When MnTe2 (Pa-3) is measured, the volume is 27.89 Å³/atom (diffraction). We ran AM05 on pyrite-type MnTe2 and found that its atomic volume is 21.4 A^3/atom.

Measurements on SnSe2 (P-3m1) find a = 3.81, c = 6.14 Å (single crystal). When 1T-SnSe2 (P-3m1) is calculated with OFR2, the cell parameter a is 3.817 Å and the length of lattice vector c is 6.283 Å.

Experimentally, KI (Fm-3m) has a zone-centre LO phonon of 135 cm⁻¹ (NaCl structure, 298 K, IR reflectivity analysis). When KI (Fm-3m) is calculated with B3LYP, the top Γ-point phonon frequency ν_max with the long-range dipole-dipole (LO-TO) correction is 125 cm^-1 and the LO phonon frequency at Γ is 125 cm^-1.

In the lab, CdMoTeO6 (P-421m) shows a = 5.286 Å (tetragonal). When CdMoTeO6 (P-421m) is calculated with DFT (r2SCAN), the cell parameter a is 5.284 Å.

In experiments on GdAs (Fm-3m), a = 5.854 Å. We ran optB86b-vdW on GdAs (Fm-3m) and found that its cell parameter a is 5.851 Å.

In the lab, SrClF (P4/nmm) shows a C11 of 93.8 GPa (ultrasonic and Brillouin scattering) and a C12 of 29.6 GPa (ultrasonic and Brillouin scattering). When PbFCl-type SrClF is calculated with BLYP, the effective isotropic shear modulus μ is 20.4 GPa, the E_iso is 52.8 GPa, the aggregate Poisson's ratio is 0.297, the single-crystal elastic constant C11 is 77.2 GPa, the single-crystal elastic constant C12 is 23.3 GPa and the single-crystal elastic constant C13 is 34.0 GPa.

Experiment gives CdS (P63mc) a formation enthalpy of -162 kJ/mol (α (hexagonal), 298 K). When wurtzite CdS (P63mc) is calculated with rev-vdW-DF2, the heat of formation is -0.66 eV/atom.

In experiments on Be2C (Fm-3m), the formation enthalpy is -117.15 kJ/mol (298.15 K). When antifluorite Be2C is calculated with revPBE+D3, the heat of formation is -0.27 eV/atom.

We ran revPBE+D3 on Au2HfAl (Fm-3m) and found that its heat of formation is -0.50 eV/atom.

When Cu6Sn5 (C2/c) is calculated with B3LYP, the single-crystal elastic constant C33 is 110 GPa, the single-crystal elastic constant C44 is 18.3 GPa and the single-crystal elastic constant C66 is 27.3 GPa.

We ran DFT (PBE) on NbFeSb (F-43m) and found that its bulk modulus K is 167 GPa.

Experimentally, InTe (I4/mcm) has a formation enthalpy of -17.2 kcal/mol (298 K). When InTe (Fm-3m) is calculated with r2SCAN+rVV10, corrected for spin-orbit coupling, the heat of formation is -0.39 eV/atom.

We ran r2SCANh on monazite-type SrSeO4 (single point on the r2SCAN geometry) and found that its calculated smallest direct band-gap energy Eg,dir is 5.66 eV.

Experiment gives NaBr (Fm-3m) a = 5.97 Å. We ran r2SCAN+D3 on rock salt NaBr (Fm-3m) and found that its cell parameter a is 5.887 Å.

In experiments on RbBr (Fm-3m), the C44 is 3.8 GPa (cubic, single crystal, 300 K). When NaCl-type RbBr is calculated with DFT (PBEsol), the single-crystal elastic constant C33 is 33.4 GPa, the single-crystal elastic constant C44 is 4.0 GPa and the single-crystal elastic constant C66 is 4.0 GPa.

When ZnCr2O4 (Fd-3m) (DFT+U geometry obtained with the r2SCAN functional) is calculated with G0W0 from r2SCAN+U with spin-orbit coupling, the calculated E_gap is 4.27 eV.

We ran rVV10 on C14 HfAl2 (P63/mmc) and found that its heat of formation is -0.45 eV/atom.

Experimentally, AlH3 (R-3c) has an optical gap of 3.72 eV (powder, UV-vis diffuse reflectance absorption edge). We ran revPBE+D3 on AlH3 (R-3c) and found that its calculated smallest direct band-gap energy Eg,dir is 3.05 eV.

When spinel ZnFe2O4 (Fd-3m) is calculated with HSE06+D3 (remark: the highest of several), the LO phonon frequency at Γ is 657 cm^-1.

In experiments on YCu (Pm-3m), the formation enthalpy is -39 kJ/mol. We ran B3LYP on YCu (Pm-3m) and found that its heat of formation is -0.33 eV/atom.

Experiment gives MgSiP2 (I-42d) a = 5.72, c = 10.12 Å (chalcopyrite, 298 K). When chalcopyrite MgSiP2 is calculated with DFT (r2SCAN), the cell parameter a is 5.725 Å and the length of lattice vector c is 10.178 Å.

We ran SCAN on CsSbSe2 (P21/c) and found that its heat of formation is -0.79 eV/atom.

When Ce3Ga3Ge2O10S3 (P-62c) is calculated with PBE0, the m_spin(Ce) is 0.94 Bohr magnetons.

When NbCo2 (Fd-3m) is measured, a = 6.777 Å (MgCu2 type). When C15 NbCo2 (Fd-3m) is calculated with AM05, the cell parameter a is 6.638 Å.

Experiment gives CrN (Fm-3m) a formation enthalpy of -123.01 kJ/mol (298 K). When rock-salt CrN (Fm-3m) is calculated with HSEsol, the heat of formation is -0.92 eV/atom.

In the lab, LiNbO3 (R3c) shows a = 5.15, c = 13.864 Å (single crystal, congruent composition, Li/Nb = 0.944). When rhombohedral LiNbO3 (R3c) is calculated with DFT (LDA), the cell parameter a is 5.067 Å and the length of lattice vector c is 13.688 Å.

Measurements on K4Si23 (Pm-3n) find a volume of 20.24 Å³/atom (diffraction). We ran revTPSS on K4Si23 (Pm-3n) and found that its atomic volume is 20.0 A^3/atom.

When Na2Ga2GeS6 (Fdd2) is measured, a = 12.405, b = 22.73, c = 7.274 Å (293 K, diffraction, on the paper's own axes). When Na2Ga2GeS6 (Fdd2) is calculated with DFT (PBEsol), the cell parameter a is 12.542 Å, the lattice parameter b is 22.451 Å and the length of lattice vector c is 7.303 Å.

Experimentally, Ba2YCu3O7 (Pmmm) has a shear modulus of 38.9 GPa (207 K, bulk YBCO with microcracks), a Young's modulus of 189 GPa (orthorhombic, 300 K, TSMG-textured, AFM force spectroscopy) and a Poisson's ratio of 0.26 (nominal oxygen content). When YBCO (Ba2YCu3O7) is calculated with DFT (PBEsol), the effective isotropic shear modulus μ is 62.6 GPa, the E_iso is 162 GPa, the aggregate Poisson's ratio is 0.295, the single-crystal elastic constant C11 is 235 GPa, the single-crystal elastic constant C12 is 132 GPa and the single-crystal elastic constant C13 is 75.5 GPa.

Experimentally, Mg2Cu (Fddd) has a = 5.29, c = 18.33 Å (on the paper's own axes). We ran BLYP on Mg2Cu (Fddd) and found that its cell parameter a is 5.315 Å, its lattice parameter b is 9.182 Å and its length of lattice vector c is 18.381 Å.

When Cr3B4 (Immm) is calculated with revPBE, the magnetic moment is 0.00 μ_B/atom.

When Fe3Al2Si4 (Cmcm) is calculated with PBE0, the magnetic moment is 0.01 μ_B/atom.